DFT results

r²SCAN+rVV10 run on Rb3LaY2Te6 in C2/m finished: incompressibility = 30 GPa
r²SCAN run on NaZn(SO4)F in C2/c finished: incompressibility = 71 GPa
r²SCAN+rVV10 run on Cl (chlorine) in Cmce finished: incompressibility = 12 GPa; vs experiment: bulk modulus = 13.1 GPa (solid)
r²SCAN run on YCu3Rh4O12 in Im-3 finished: incompressibility = 239 GPa
r²SCAN run on In5Se in C2/m finished: incompressibility = 33 GPa
r²SCAN run on K4Al3Si3O12 in P-43n finished: incompressibility = 54 GPa
r²SCAN+rVV10 run on CdSnBi2 in I-42d finished: incompressibility = 36 GPa
r²SCAN run on AgNi2Se3 in P-3m1 finished: incompressibility = 65 GPa
r²SCAN run on GaSbO4 in Cmmm finished: incompressibility = 210 GPa
r²SCAN+rVV10 run on Sb2S3 (antimony trisulfide) in C2/m finished: incompressibility = 21 GPa; vs experiment: Sb2S3 (Pnma): bulk modulus = 27.2 GPa (300 K, synchrotron powder XRD)
r²SCAN+rVV10 run on C12H8N2O6U in Cc finished: incompressibility = 16 GPa
r²SCAN run on YAg2ScSe4 in P2/m finished: incompressibility = 64 GPa
r²SCAN run on LuNbO4 in C2/m finished: incompressibility = 152 GPa
r²SCAN run on Ni4PtIn in F-43m finished: incompressibility = 197 GPa
r²SCAN+rVV10 run on C14H18Cl2N6O6Pd in P-1 finished: incompressibility = 13 GPa
r²SCAN run on Mn2Pt5Zn in Pbam finished: incompressibility = 208 GPa
r²SCAN+U run on BaCoRuO6 in P312 finished: incompressibility = 101 GPa
r²SCAN+U run on SrCo3(CO3)4 in R3 finished: incompressibility = 113 GPa
r²SCAN run on CrRh5 in Cmmm finished: incompressibility = 241 GPa
r²SCAN run on La2ScCrS6 in P2_1/c finished: incompressibility = 83 GPa
r²SCAN run on Mg3Au2Zn in P4/mmm finished: incompressibility = 78 GPa
r²SCAN run on Sc6Rh5Pt in Cmmm finished: incompressibility = 150 GPa
r²SCAN run on SmRhBi in Pnma finished: incompressibility = 103 GPa
r²SCAN run on HfMoAs4 in Cm finished: incompressibility = 128 GPa